DFT results

Q: What does r²SCAN give for NaSn2As2 (No. 166)?
A: The highest zone-centre vibrational wavenumber excluding the longitudinal-optical (LO) shift is 211 cm-1, the minimum optical vibrational frequency is 27 cm-1 and the in-phase vibration frequency of Na and its periodic replicas is 123 cm-1.
When it is measured, the highest zone-centre phonon is 228 cm⁻¹ (rhombohedral layered Zintl phase, polarized Raman).

Task: estimate the r²SCAN result for CaCu2Ge2 (I4/mmm).
Answer: highest zone-centre vibrational wavenumber excluding the longitudinal-optical (LO) shift 230 cm-1, minimum optical vibrational frequency 63 cm-1 and in-phase vibration frequency of Ca and its periodic replicas 166 cm-1

Task: estimate the r²SCAN result for K2CoInH6 (No. 225).
Answer: highest zone-centre vibrational wavenumber excluding the longitudinal-optical (LO) shift 1627 cm-1, strongest IR peak wavenumber 1164 cm-1, fraction of the total IR intensity in the strongest line 89 %, band strength A of the most intense infrared absorption 58380 km/mol per formula unit and volume-normalized sum of all IR mode intensities 520.49 km/mol per Å³

Task: estimate the r²SCAN result for TaVH3 (No. 129).
Answer: highest zone-centre vibrational wavenumber excluding the longitudinal-optical (LO) shift 1411 cm-1, minimum optical vibrational frequency 99 cm-1 and in-phase vibration frequency of H and its periodic replicas 1255 cm-1

Task: estimate the r2SCAN+rVV10 result for potassium lead chloride (KPb2Cl5) (No. 140).
Answer: highest zone-centre vibrational wavenumber excluding the longitudinal-optical (LO) shift 220 cm-1, frequency ω of the phonon with the highest Raman intensity 212 cm-1, differential Raman cross-section per unit volume of the most intense peak above 50 cm⁻¹ 432.9 10⁻⁹ per cm and steradian, differential Raman cross-section per unit volume summed over all non-LO lines above 50 cm⁻¹ 989.6 10⁻⁹ per cm and steradian and area of the strongest Raman peak normalized to the total area above 50 cm⁻¹ (LO phonons omitted) 44 %

Task: estimate the r2SCAN+rVV10 result for aluminum bromide (AlBr3) (No. 14).
Answer: highest zone-centre vibrational wavenumber excluding the longitudinal-optical (LO) shift 490 cm-1, wavenumber of the most intense Raman band in the 120–400 cm⁻¹ region 208 cm-1, Raman scattering efficiency of the strongest peak in the 120–400 cm⁻¹ range 218.7 10⁻⁹ per cm and steradian, total Raman scattering efficiency in the 120–400 cm⁻¹ range (excluding LO modes) 279.8 10⁻⁹ per cm and steradian and peak area of the strongest Raman mode in the 120–400 cm⁻¹ region normalized to the area of the entire spectrum 39 %

Q: What does r²SCAN give for BaP2TeO8 (C2/m)?
A: The highest zone-centre vibrational wavenumber excluding the longitudinal-optical (LO) shift is 1171 cm-1.

Q: What does r²SCAN give for CsCd4As3 (No. 123)?
A: The highest zone-centre vibrational wavenumber excluding the longitudinal-optical (LO) shift is 183 cm-1, the minimum optical vibrational frequency is 38 cm-1 and the in-phase vibration frequency of Cs and its periodic replicas is 43 cm-1.

Task: estimate the r²SCAN result for LaRh3Si2 (No. 191).
Answer: highest zone-centre vibrational wavenumber excluding the longitudinal-optical (LO) shift 394 cm-1, minimum optical vibrational frequency 62 cm-1 and in-phase vibration frequency of La and its periodic replicas 96 cm-1

Task: estimate the r²SCAN result for RbSO3Br (P-3m1).
Answer: highest zone-centre vibrational wavenumber excluding the longitudinal-optical (LO) shift 1258 cm-1

Task: estimate the r²SCAN result for potassium hexafluoroprotactinate(V) (KPaF6) (No. 148).
Answer: highest zone-centre vibrational wavenumber excluding the longitudinal-optical (LO) shift 590 cm-1, Raman scattering efficiency of the strongest peak in the 120–400 cm⁻¹ range 31.1 10⁻⁹ per cm and steradian, total Raman scattering efficiency in the 120–400 cm⁻¹ range (excluding LO modes) 59.2 10⁻⁹ per cm and steradian and peak area of the strongest Raman mode in the 120–400 cm⁻¹ region normalized to the area of the entire spectrum 21 %

Q: What does r²SCAN give for La2B3N3 (P-62m)?
A: The highest zone-centre vibrational wavenumber excluding the longitudinal-optical (LO) shift is 1356 cm-1 and the minimum optical vibrational frequency is -681 cm-1.

Task: estimate the r²SCAN result for RbGeF3 (No. 11).
Answer: highest zone-centre vibrational wavenumber excluding the longitudinal-optical (LO) shift 566 cm-1, wavenumber of the most intense Raman band in the 120–400 cm⁻¹ region 242 cm-1, Raman scattering efficiency of the strongest peak in the 120–400 cm⁻¹ range 18.5 10⁻⁹ per cm and steradian, total Raman scattering efficiency in the 120–400 cm⁻¹ range (excluding LO modes) 34.5 10⁻⁹ per cm and steradian and peak area of the strongest Raman mode in the 120–400 cm⁻¹ region normalized to the area of the entire spectrum 6 %

Task: estimate the r²SCAN result for NiAs-type barium oxide.
Answer: highest zone-centre vibrational wavenumber excluding the longitudinal-optical (LO) shift 392 cm-1
Experiment gives BaO (Fm-3m) a highest zone-centre phonon of 146 cm⁻¹ (infrared TO mode).

Q: What does r²SCAN give for NiH (Fm-3m)?
A: The highest zone-centre vibrational wavenumber excluding the longitudinal-optical (LO) shift is 543 cm-1, the minimum optical vibrational frequency is 543 cm-1 and the in-phase vibration frequency of H and its periodic replicas is 538 cm-1.

Q: What does r²SCAN give for Li5Ru2Al4 (No. 166)?
A: The highest zone-centre vibrational wavenumber excluding the longitudinal-optical (LO) shift is 499 cm-1, the minimum optical vibrational frequency is 85 cm-1 and the root mean square phonon frequency ω_rms is 303 cm-1.

Q: What does r²SCAN give for hydrophilite (calcium chloride)?
A: The highest zone-centre vibrational wavenumber excluding the longitudinal-optical (LO) shift is 250 cm-1, the wavenumber of the most intense Raman band in the 120–400 cm⁻¹ region is 207 cm-1, the Raman scattering efficiency of the strongest peak in the 120–400 cm⁻¹ range is 13.4 10⁻⁹ per cm and steradian, the total Raman scattering efficiency in the 120–400 cm⁻¹ range (excluding LO modes) is 33.4 10⁻⁹ per cm and steradian and the peak area of the strongest Raman mode in the 120–400 cm⁻¹ region normalized to the area of the entire spectrum is 37 %.

Task: estimate the r²SCAN result for LiNbAl2 (I4/mmm).
Answer: highest zone-centre vibrational wavenumber excluding the longitudinal-optical (LO) shift 434 cm-1, minimum optical vibrational frequency 207 cm-1 and root mean square phonon frequency ω_rms 271 cm-1

Task: estimate the r2SCAN+rVV10 result for AlBr2F (No. 71).
Answer: highest zone-centre vibrational wavenumber excluding the longitudinal-optical (LO) shift 544 cm-1, wavenumber of the most intense Raman band in the 120–400 cm⁻¹ region 192 cm-1, Raman scattering efficiency of the strongest peak in the 120–400 cm⁻¹ range 224.5 10⁻⁹ per cm and steradian, total Raman scattering efficiency in the 120–400 cm⁻¹ range (excluding LO modes) 224.5 10⁻⁹ per cm and steradian and peak area of the strongest Raman mode in the 120–400 cm⁻¹ region normalized to the area of the entire spectrum 73 %

Task: estimate the r²SCAN result for RbKCoH5 (No. 74).
Answer: highest zone-centre vibrational wavenumber excluding the longitudinal-optical (LO) shift 1777 cm-1, strongest IR peak wavenumber 854 cm-1, fraction of the total IR intensity in the strongest line 26 %, band strength A of the most intense infrared absorption 3239 km/mol per formula unit and volume-normalized sum of all IR mode intensities 104.33 km/mol per Å³

Task: estimate the r²SCAN result for Li2CaP2 (No. 139).
Answer: highest zone-centre vibrational wavenumber excluding the longitudinal-optical (LO) shift 444 cm-1, minimum optical vibrational frequency 123 cm-1 and root mean square phonon frequency ω_rms 293 cm-1

Task: estimate the r²SCAN result for NaLaIrH6 (No. 216).
Answer: highest zone-centre vibrational wavenumber excluding the longitudinal-optical (LO) shift 1832 cm-1, minimum optical vibrational frequency 124 cm-1 and in-phase vibration frequency of H and its periodic replicas 1144 cm-1

Task: estimate the r²SCAN result for CsCON (No. 167).
Answer: highest zone-centre vibrational wavenumber excluding the longitudinal-optical (LO) shift 1540 cm-1

Q: What does r²SCAN give for Li3Th(CN2)3(N3) (No. 166)?
A: The highest zone-centre vibrational wavenumber excluding the longitudinal-optical (LO) shift is 2133 cm-1, the wavenumber of the most intense Raman band in the 120–400 cm⁻¹ region is 354 cm-1, the Raman scattering efficiency of the strongest peak in the 120–400 cm⁻¹ range is 177.7 10⁻⁹ per cm and steradian, the total Raman scattering efficiency in the 120–400 cm⁻¹ range (excluding LO modes) is 234.0 10⁻⁹ per cm and steradian and the peak area of the strongest Raman mode in the 120–400 cm⁻¹ region normalized to the area of the entire spectrum is 16 %.

Task: estimate the r2SCAN+rVV10 result for NaTl3Te4 (No. 97).
Answer: highest zone-centre vibrational wavenumber excluding the longitudinal-optical (LO) shift 154 cm-1, minimum optical vibrational frequency 28 cm-1 and in-phase vibration frequency of Na and its periodic replicas 75 cm-1

Task: estimate the r2SCAN+rVV10 result for K2S2O5 (No. 11).
Answer: highest zone-centre vibrational wavenumber excluding the longitudinal-optical (LO) shift 1180 cm-1, wavenumber of the most intense Raman band in the 120–400 cm⁻¹ region 237 cm-1, Raman scattering efficiency of the strongest peak in the 120–400 cm⁻¹ range 183.1 10⁻⁹ per cm and steradian, total Raman scattering efficiency in the 120–400 cm⁻¹ range (excluding LO modes) 257.1 10⁻⁹ per cm and steradian and peak area of the strongest Raman mode in the 120–400 cm⁻¹ region normalized to the area of the entire spectrum 39 %

Task: estimate the r²SCAN result for SrMg2Sn2 (I4/mmm).
Answer: highest zone-centre vibrational wavenumber excluding the longitudinal-optical (LO) shift 247 cm-1, minimum optical vibrational frequency 48 cm-1 and in-phase vibration frequency of Sr and its periodic replicas 77 cm-1

Q: What does r²SCAN give for CaNi2GeP (No. 107)?
A: The highest zone-centre vibrational wavenumber excluding the longitudinal-optical (LO) shift is 326 cm-1, the minimum optical vibrational frequency is 106 cm-1 and the in-phase vibration frequency of Ca and its periodic replicas is 187 cm-1.

Task: estimate the r2SCAN+U result for HgCo2O4 (Fd-3m).
Answer: highest zone-centre vibrational wavenumber excluding the longitudinal-optical (LO) shift 734 cm-1, strongest IR peak wavenumber 534 cm-1, fraction of the total IR intensity in the strongest line 70 %, band strength A of the most intense infrared absorption 2302 km/mol per formula unit and volume-normalized sum of all IR mode intensities 43.94 km/mol per Å³

Q: What does r²SCAN give for NaSbO2 (C2/c)?
A: The highest zone-centre vibrational wavenumber excluding the longitudinal-optical (LO) shift is 613 cm-1, the frequency ω of the phonon with the highest Raman intensity is 54 cm-1, the differential Raman cross-section per unit volume of the most intense peak above 50 cm⁻¹ is 1754.4 10⁻⁹ per cm and steradian, the differential Raman cross-section per unit volume summed over all non-LO lines above 50 cm⁻¹ is 3310.9 10⁻⁹ per cm and steradian and the area of the strongest Raman peak normalized to the total area above 50 cm⁻¹ (LO phonons omitted) is 53 %.

Q: What does r²SCAN give for CsRbCoH5 (No. 11)?
A: The highest zone-centre vibrational wavenumber excluding the longitudinal-optical (LO) shift is 1826 cm-1, the strongest IR peak wavenumber is 1081 cm-1, the fraction of the total IR intensity in the strongest line is 38 %, the band strength A of the most intense infrared absorption is 3512 km/mol per formula unit and the volume-normalized sum of all IR mode intensities is 67.72 km/mol per Å³.

Q: What does r²SCAN give for Li3(N3)Cl2 (C2/m)?
A: The highest zone-centre vibrational wavenumber excluding the longitudinal-optical (LO) shift is 2226 cm-1.